Calculated properties

compound; symmetry; system; method; remark; result; measured
tetragonal In2NSb; P4/mmm; -; GGA-PBE; -; E_f 0.8 eV atom⁻¹; -
hexagonal cobalt arsenide; P63/mmc; -; GGA-PBEsol; -; "theoretical density 8.403 g/cc; average nearest-neighbor distance 2.376 angstrom; lattice constant a 3.514 angstrom; c-axis length 4.948 angstrom; shortest Co–X distance (X any atom) 2.376 angstrom"; CoAs (Pnma): density = 8.22 g/cm³ (300 K)
monoclinic Al8Te3Se3S2; Pm; -; PET-MAD-S 1.6+D3(BJ) (machine-learned potential); without LO-TO splitting; highest optical phonon frequency at Γ 443 cm-1; -
rutile GeO2; P42/mnm; +1.5% uniaxial strain along [110]; PET-OMat-S (machine-learned potential); -; lowest q = 0 optical phonon frequency ν_opt (minus sign if imaginary) 117.4 cm-1; -
tetragonal ZrMoO5; I4mm; external pressure of 12 GPa; DFT-LDA; -; calculated Eg^dir 0.976 eV; -
Ga6AsSb5; Cm; +1% biaxial strain in the (001) plane; WC; -; "strain energy Es 1.939 meV per atom; direction-averaged in-plane stress σip (positive for tension) 1.081 GPa"; -
MgTe; F-43m; -; PBE+D3; -; calculated Eg^dir 1.961 eV; band gap = 3.6 eV
orthorhombic ordered Ga0.5Al0.5N; Pmc21; -; r²SCAN; -; "lowest q = 0 optical phonon frequency ν_opt (minus sign if imaginary) 147.5 cm-1; mean electronic dielectric constant ε∞ 4.755; polarization-averaged long-wavelength refractive index 2.180"; Ga0.5Al0.5N (alloy, P63mc): electronic permittivity = 4.4 (film, in the basal plane, infrared ellipsometry)
rhombohedral Sc4InAl2N7; R3m; -0.75% [1-100] uniaxial strain; GGA-PBE; -; "strain energy Es 0.664 meV per atom; uniaxial stress σ (positive in tension) -2.485 GPa"; -
monoclinic Sr2HfTaO6; C2/m; -; MACE-MPA-0 (machine-learned potential); without LO-TO splitting; highest optical phonon frequency at Γ 688 cm-1; -
B20 MnSi; P213; -2.4% biaxial strain in the (001) plane, other dimensions held; GGA-PBEsol; doubtful; strain energy Es 23.72 meV per atom; -
rhombohedral cesium cadmium chloride; R3m; in the CsGeCl3 lattice; GGA-PBEsol; -; "Hill-averaged shear modulus GH 14.23 GPa; Hill Young's modulus EH 36.67 GPa; elastic constant C11 47.30 GPa; elastic constant C12 18.97 GPa; elastic constant C13 20.47 GPa"; -
nickeline (NiAs); P63/mmc; -; r²SCAN; -; "near-Fermi-level density of states (DOS, window half-width ≈ 0.2 eV) 0.524 states/eV per atom; mean Fermi speed 5.739 10⁵ m/s"; -
monoclinic ScGaAl2N4; Pm; +4.5% isotropic strain within the (010) plane; revPBE; -; calculated Eg^dir 2.777 eV; -
monoclinic NbNiGe2Si2; C2; -; GGA-PBEsol; -; near-Fermi-level density of states (DOS, window half-width ≈ 0.2 eV) 0.595 states/eV per atom; -
monoclinic BaSrHfZrO6; P2/m; -; DFT-LDA; -; orientationally averaged effective hole mass (harmonic average) 1.224 mₑ; -
InGaSb2; P3m1; -3.6% biaxial strain in the (10-10) plane; GGA-PBEsol; -; "strain energy Es 24.53 meV per atom; direction-averaged in-plane stress σip (positive for tension) -3.430 GPa"; -
T1-phase sodium niobate; -; -3% isotropic strain within the (001) plane; GGA-PBEsol; -; "first-shell Nb bond distance (max.) 1.995 angstrom; out-of-plane strain ε⊥ for the (001) orientation 1.497 %"; -
hexagonal TiWN2; P-6m2; -; MACE-MPA-0 (machine-learned potential); -; V/N 10 Å³ per atom; -
tetragonal MnFe2Ni3; P4/mmm; -; PET-OMat-S (machine-learned potential); -; V/N 11 Å³ per atom; -
rhombohedral ScGaAl2O6; R3; -; GGA-PBEsol; -; "lattice constant a 4.987 angstrom; c-axis length 13.35 angstrom; theoretical density 4.584 g/cc; average nearest-neighbor distance 1.912 angstrom"; -
GeSnS2Se2; -; sheet; GGA-PBEsol; -; lowest q = 0 optical phonon frequency ν_opt (minus sign if imaginary) 75.09 cm-1; -
rhombohedral NbCu; R-3m; -; SevenNet-l3i5 (machine-learned potential); -; E_f 0.4 eV atom⁻¹; -
HfZrSe4; I-4m2; -; DFT-LDA; -; V/N 24 Å³ per atom; -
2H-tungsten diselenide; -; -4.5% [0001] uniaxial strain; PBE+D3(BJ); -; average lateral strain 0.378 %; -
trigonal TiSiC2; P3m1; -; GGA-PBE; -; orientationally averaged effective hole mass (harmonic average) 0.607 mₑ; -
hexagonal AlB2N3; P-6m2; -; DFT-LDA; -; near-Fermi-level density of states (DOS, window half-width ≈ 0.4 eV) 0.107 states/eV per atom; -
tetragonal MoNbCo6; P4/mmm; -; SevenNet-l3i5 (machine-learned potential); -; E_f -0.1 eV atom⁻¹; -
orthorhombic VCoSi; Pnma; +1.5% isotropic strain within the (001) plane; GGA-PBEsol; -; "strain energy Es 6.346 meV per atom; direction-averaged in-plane stress σip (positive for tension) 5.657 GPa"; -
monoclinic Mg4CdZnO6; P2/m; -; SevenNet-0+D3(BJ) (machine-learned potential); -; lowest q = 0 optical phonon frequency ν_opt (minus sign if imaginary) 113.6 cm-1; -
orthorhombic IrPt2; Immm; -; revTPSS; doubtful: the average over energy may be far from the value at the Fermi level itself, and can even change the other way; near-Fermi-level density of states (DOS, window half-width ≈ 0.2 eV) 1.706 states/eV per atom; -
monoclinic ordered Ge1.5Si1.5N4; Pm; -3% [001] uniaxial strain; PBE0@PBE; -; calculated band-gap energy 5.6 eV; -